| Crystal | Space group | Functional | Mean atomic volume [A^3/atom] | expt. |
|---|---|---|---|---|
| zinc-blende GaBi | F-43m | r2SCAN+rVV10 | 31.5 | - |
| NiPtSn2 | P-3m1 | r2SCAN | 18.6 | - |
| Mg2Si | Fm-3m | r2SCAN0 | 21.1 | volume 21.34 Å³/atom (diffraction) |
| niccolite (nickel monoarsenide) | - | r2SCAN | 14.1 | volume 14.07 Å³/atom (diffraction) |